Calculated properties

Crystal  Symmetry  System  Theory  Remark  Volume [Å³ per atom]  observed
Hf<sub>2</sub>TaNbS<sub>8</sub>  P3m1, trigonal  -  rVV10  -  21.3  -
Mo<sub>2</sub>NiPt  Pmm2, orthorhombic  under 4 GPa  HSE06  -  13.8  -
BiPTe2S4  P1  at 2 GPa  PBEsol  -  24.5  -
yttrium monocarbide  F-43m, cubic  -  r2SCAN  -  20.2  -
Na2CN2  C2/m  -  PET-OMat-S (machine-learned potential)  -  13.4  -
Y<sub>4</sub>Au<sub>3</sub>Sb  I4/mmm, tetragonal  -  PET-MAD-S 1.6 (machine-learned potential)  -  24.1  -
YScCSe  P6<sub>3</sub>mc, hexagonal  -  PET-OMAD-S (machine-learned potential)  -  17.7  -
Sr<sub>2</sub>MnO<sub>3</sub>  C2/c, monoclinic  under biaxial strain of +2% in the (001) plane  PBEsol  not the ground state  15.6  -
La-326  I4/mmm, tetragonal  under 8 GPa  BEEF-vdW  -  13.4  La3Ni2O6 (I4/mmm) at ambient pressure: volume 13.83 Å³/atom (298 K, diffraction)
Al4ZrGeSe10  Amm2  -  r2SCAN  -  24.5  -
C<sub>20</sub>H<sub>16</sub>Br<sub>2</sub>  P-1, triclinic  under 3 GPa  PET-OMat-S+D3(BJ) (machine-learned potential)  -  8.8  C20H16Br2 (P-1) at ambient pressure: volume 10.60 Å³/atom (133 K, diffraction)
KO<sub>2</sub>I  C2/c, monoclinic  -  r2SCAN  -  21.4  -
Na2LaYS4  P2/m  -  HSE06  -  24.1  -
BaAgAsO<sub>4</sub>  P-42c, tetragonal  -  LAK  -  21.7  -
bismuth selenide iodide  P2<sub>1</sub>/m, monoclinic  under biaxial strain of -0.5% in the (100) plane  rev-vdW-DF2  -  35.5  unstrained BiSeI (Pnma): volume 32.34 Å³/atom (293 K, diffraction)
HOF  P2<sub>1</sub>2<sub>1</sub>2<sub>1</sub>, orthorhombic  -  r2SCAN+D3(BJ)  -  8.8  -
Pd<sub>6</sub>AuCu  P4/mmm, tetragonal  -1.2% strain applied along the [001] axis  MACE-MPA-0 (machine-learned potential)  -  15.3  -
LiNbO3-type TiMnO<sub>3</sub>  -  under 5 GPa  PET-OMat-S (machine-learned potential)  -  10.8  TiMnO3 (R-3) at ambient pressure: volume 10.89 Å³/atom (diffraction)
La<sub>4</sub>PTe<sub>2</sub>S  P2/m, monoclinic  -  r2SCAN  -  30.3  -
chalcopyrite AgGaSe2  I-42d  at 1 GPa  PET-OMAD-S (machine-learned potential)  -  23.9  AgGaSe2 (I-42d) at ambient pressure: volume 24.42 Å³/atom (diffraction)
NiCu<sub>3</sub>Al  I4mm, tetragonal  under 7.5 GPa  SevenNet-0 (machine-learned potential)  -  11.7  -
FeRu<sub>2</sub>Ga  Fm-3m, cubic  under 6 GPa  PBEsol  -  12.6  -
Pb<sub>2</sub>ZnS<sub>2</sub>Se  Cmc2<sub>1</sub>, orthorhombic  under biaxial strain of -1% in the (001) plane  PBEsol  -  27.5  -
Co<sub>7</sub>Sn  Fm-3m, cubic  +1.6% strain applied along the [110] axis  PBEsol  -  11.5  -
La2TiZnSb2O2  P-4m2  -  GAM  -  22.3  -
ScCrO<sub>4</sub>  I4<sub>1</sub>/amd, tetragonal  initial symmetry I41/amd  MACE-MPA-0 (machine-learned potential)  -  12.1  -
Sc<sub>4</sub>AgNi<sub>2</sub>Zn  R-3m, rhombohedral  -  PBEsol  -  16.9  -
Sr<sub>2</sub>InBi<sub>5</sub>  I4/mmm, tetragonal  initial space group Fmmm, No. 69  PET-MAD-S 1.6 (machine-learned potential)  -  31.7  -
Co<sub>3</sub>Ni<sub>2</sub>Cu<sub>2</sub>  R3m, rhombohedral  under 6 GPa  r2SCAN  -  10.6  -
HfNbMoS6  R3  -  LDA  not the ground state; doubtful  17.9  -
ZrSnS2Se2  Cm  -1.5% biaxial strain in the (010) plane  PET-MAD-S 1.6 (machine-learned potential)  -  25.0  -
InAl<sub>4</sub>P<sub>4</sub>As  R3m, rhombohedral  -  GFN1-xTB (tight binding)  -  22.4  -